DFT results

Q: What does MACE-MPA-0 (machine-learned potential) give for Cu4Ni (space group C2/m)?
A: The bulk modulus is 141 GPa.

Q: What does PET-OMAD-S (machine-learned potential) give for ZrPd4Si (space group P-6)?
A: The bulk modulus is 174 GPa.

Task: estimate the MACE-MPA-0 (machine-learned potential) result for AlGaSc2O6 (space group Cm).
Answer: bulk modulus 146 GPa

Task: estimate the MACE-MPA-0 (machine-learned potential) result for Nb3TaO10 (space group Pm).
Answer: bulk modulus 37 GPa

Q: What does PW91 give for ilmenite-type LiNbO3 (space group R-3)?
A: The bulk modulus is 83 GPa.
Experiment gives LiNbO3 (trigonal, R3c) a bulk modulus of 117.38 GPa (single crystal, 298 K, Hill average of single-crystal constants, adiabatic, ultrasonic pulse).

Q: What does MACE-MPA-0 (machine-learned potential) give for Ta (space group Im-3m)?
A: The bulk modulus is 203 GPa.
In the lab, it shows a bulk modulus of 200 GPa.

Q: What does PET-OMat-S (machine-learned potential) give for In3Sb2P (space group I-4m2)?
A: The bulk modulus is 42 GPa.

Q: What does EAM (force field) give for NiFe4 (space group C2/m)?
A: The bulk modulus is 181 GPa.
In experiments on Fe0.8Ni0.2 (alloy, ε (hcp), P63/mmc), the bulk modulus is 171.8 GPa (high-pressure phase, extrapolated to zero pressure, diamond-anvil XRD).

Task: estimate the GGA-PBEsol result for Zn4Se3Te (space group P3m1).
Answer: bulk modulus 60 GPa

Q: What does rigid-ion Morse (force field) give for Sn3SiO8 (space group P2/m)?
A: The bulk modulus is 232 GPa.

Task: estimate the GGA-PBE result for LiAgS (space group F-43m).
Answer: bulk modulus 53 GPa

Task: estimate the GGA-PBEsol result for CoIrGe2 (space group P21).
Answer: bulk modulus 139 GPa

Q: What does PET-OMAD-S+D3(BJ) (machine-learned potential) give for Cu2BrCl (space group P-4m2)?
A: The bulk modulus is 65 GPa.

Task: estimate the GGA-PBE result for Sc2GaAl3N6 (space group C2/m).
Answer: bulk modulus 220 GPa

Task: estimate the SevenNet-l3i5+D3(BJ) (machine-learned potential) result for Sc2Ge4TaNbO16 (space group C2).
Answer: bulk modulus 211 GPa

Q: What does SevenNet-0 (machine-learned potential) give for Pb2Sn2PdFe (space group C2)?
A: The bulk modulus is 69 GPa.

Task: estimate the PET-OMat-S (machine-learned potential) result for Ga3AlAs4 (space group Pm-3m).
Answer: bulk modulus 68 GPa

Task: estimate the r²SCAN result for ZnMg3O4 (space group Pm-3m).
Answer: bulk modulus 173 GPa

Task: estimate the SevenNet-l3i5 (machine-learned potential) result for Zn2SnSiO6 (space group R3).
Answer: bulk modulus 197 GPa

Task: estimate the PET-MAD-S 1.6 (machine-learned potential) result for InMo3 (space group Fm-3m).
Answer: bulk modulus 205 GPa

Q: What does PET-OMat-S (machine-learned potential) give for ZnPdSr2Si6 (space group Cm)?
A: The bulk modulus is 73 GPa.

Task: estimate the PET-OMat-S+D3(BJ) (machine-learned potential) result for CdHg2S3 (space group Cmc21).
Answer: bulk modulus 57 GPa

Task: estimate the GGA-PBEsol result for Sr4SeS3 (space group Pm-3m).
Answer: bulk modulus 51 GPa

Q: What does PET-OMAD-S+D3(BJ) (machine-learned potential) give for Y2GeI2 (space group C2/m)?
A: The bulk modulus is 32 GPa.

Q: What does GGA-PBE give for Zn2CdMgO4 (space group P3m1)?
A: The bulk modulus is 115 GPa.

Q: What does EAM (force field) give for Pt3Pd5 (space group I4/mmm)?
A: The bulk modulus is 256 GPa.

Task: estimate the GGA-PBEsol result for MgZnSi2O6 (space group C2/c).
Answer: bulk modulus 94 GPa

Task: estimate the PET-OMat-S (machine-learned potential) result for CoMn7La4Ge4 (space group R3m).
Answer: bulk modulus 84 GPa

Task: estimate the optB88-vdW result for HfZrCl8 (space group P2).
Answer: bulk modulus 17 GPa

Q: What does GGA-PBEsol give for PtCs2ClF5 (space group I4mm)?
A: The bulk modulus is 14 GPa.

Task: estimate the LAK result for Sn2PbBaO6 (space group Fm-3m).
Answer: bulk modulus 167 GPa

Q: What does Stillinger-Weber (force field) give for Hg5Se2Te3 (space group R3m)?
A: The bulk modulus is 46 GPa.